half-Heusler TiNiSi by GGA-PBEsol (remark: doubtful) -> static dielectric constant 27.6
BaB6 in Pm-3m by GGA-PBEsol -> lowest optical phonon at the zone centre (negative if imaginary) 185.2 cm⁻¹
HfSi4Ge5 in I-4m2 by GGA-PBE (remark: without LO-TO splitting) -> highest zone-center phonon 379 cm-1
PdGeO2 in R-3m, +2.4% biaxial strain in the (0001) plane by GGA-PBEsol (remark: doubtful) -> energy relative to the unstrained cell 6.805 meV/atom
body-centered cubic Au by DFT-LDA -> volume 16.7 Å³/atom [measured: Au (Fm-3m): volume 16.88 Å³/atom (293 K, diffraction)]
ordered Ba0.5Sr0.5ZrO3 in Amm2, (100)-plane biaxial strain: -1.5% by GGA-PBEsol -> longest distance from O to its first shell of neighbours 2.118 Å, strain normal to the (100) plane 0.761 %
Sr2NdIn in Fm-3m by r²SCAN -> density of states within about 0.2 eV of the Fermi level 3.883 states/eV per atom, mean Fermi velocity 0.457 10⁵ m/s, spin polarisation near the Fermi level 98.51 %, largest spin moment on one atom 3.472 μB
ordered Sn0.5Ge0.5 in P63mc by GFN1-xTB (tight binding) -> lowest optical phonon at the zone centre (negative if imaginary) 27.73 cm⁻¹